Computed values

Calculations on LaYN2 (No. 123) with r²SCAN yield a volume per atom of 17 A^3/atom.
With MACE-MPA-0 (machine-learned potential), we obtain for InAl3O6 (No. 146) (in the GaAl3O6 lattice) a B0 of 276 GPa.
Calculations on zinc-blende CdS (at 1 GPa) with Stillinger-Weber (force field) yield a volume per atom of 24 A^3/atom. In experiments on CdS (F-43m) at ambient pressure, the volume is 24.81 Å³/atom (diffraction).
Calculations on BaSrZr2O6 (Cmcm) with r²SCAN yield a lattice parameter a of 8.302 Å, a unit cell dimension b of 8.366 Å, a unit-cell edge length c of 8.310 Å, a mass density of 5.793 g/cc, a mean nearest-neighbour distance of 2.225 Å and a shortest O nearest-neighbour distance of 2.096 Å.
Calculations on HfN (No. 194) (5 GPa, relaxed from the NiAs prototype) with GGA-PBEsol yield a volume per atom of 12 A^3/atom. In the lab, HfN (Fm-3m) at ambient pressure shows a volume of 11.53 Å³/atom (diffraction).
Calculations on Ga3B3As2Sb4 (Cm) with revPBE+D3(BJ) yield a theoretical band gap of 0.0 eV.
Calculations on W2MoReS8 (No. 156) (under uniaxial strain of -1.2% in the [11-20] direction) with PBE+D3(BJ) yield a volume per atom of 17 A^3/atom.
Calculations on Ba3N (No. 193) with AM05 yield a volume per atom of 40 A^3/atom.
With HSE06@PBE, we obtain for Sn3PtSe8 (C2/m) (+0.5% biaxial strain in the (001) plane) a theoretical lowest direct bandgap of 1.378 eV.
With LDA, we obtain for B1 ZnO a formation enthalpy of -1.6 eV/atom. In experiments on ZnO (wurtzite, P63mc), the formation enthalpy is -1.81 eV/atom (300 K).
Calculations on InBP2 (No. 160) ((0001) in-plane biaxial strain of -2.4%) with PBE+D4 yield a density of states within about 0.2 eV of the Fermi energy of 0.152 states/eV per atom and an avg. Fermi velocity vF of 3.945 10⁵ m/s.
Calculations on an ultrathin sheet of InGa5Te5Se (biaxial in-plane strain ε = +1.5%) with RPBE (remark: doubtful) yield a valence band maximum below the vacuum level of 5.3 eV.
With SevenNet-l3i5 (machine-learned potential), we obtain for HfZr3O8 (No. 25) a volume per atom of 12 A^3/atom.
Calculations on Al2O3 (No. 148) ((0001) in-plane biaxial strain of -1.5%) with mBJ yield a theoretical lowest direct bandgap of 7.800 eV. Experimentally, unstrained Al2O3 (corundum (alpha), R-3c) has an optical gap of 8.8 eV (300 K, optical spectroscopy).
Calculations on AlBNSb (No. 160) with PBE+D3(BJ) yield a B0 of 113 GPa.
With GGA-PBEsol, we obtain for 21R-SiC a density of states within about 0.4 eV of the Fermi energy of 0.185 states/eV per atom.
Calculations on InSc2AlN4 (No. 115) (under uniaxial strain of -2.25% in the [100] direction) with GGA-PBE yield a volume per atom of 14 A^3/atom.
Calculations on LiSrNb2O6 (Cmmm) with r²SCAN yield a formation enthalpy of -3.0 eV/atom.
With PBEsol+D3(BJ), we obtain for dyscrasite (Ag3Sb) (No. 25) a density of states within about 0.2 eV of the Fermi energy of 0.274 states/eV per atom and an avg. Fermi velocity vF of 9.300 10⁵ m/s.
Calculations on Mn3Ni9Ga4 (P4/mmm) (-1.6% biaxial strain in the (001) plane) with GGA-PBE yield a volume per atom of 12 A^3/atom.
With r²SCAN, we obtain for NaHSeO4 (No. 14) (under uniaxial strain of +1.2% in the [001] direction) a theoretical lowest direct bandgap of 4.425 eV.
Calculations on YTiO3 (No. 194) with PW91 yield a theoretical band gap of 0.0 eV. Experiment gives YTiO3 (Pnma) a band gap of 0.6 eV (single crystal, 4 K, absorption onset).
With r²SCAN, we obtain for wurtzite BAs (No. 186) (remark: without LO-TO splitting) a highest Γ-point phonon frequency of 713 1/cm. Measurements on BAs (zinc blende, F-43m) find a highest zone-centre phonon of 698 cm⁻¹ (single crystal, 294 K, Raman spectroscopy).
Calculations on spinel Ni3O4 with GGA-PBEsol yield a lattice parameter a of 8.009 Å, a mass density of 6.208 g/cc and a mean nearest-neighbour distance of 1.890 Å.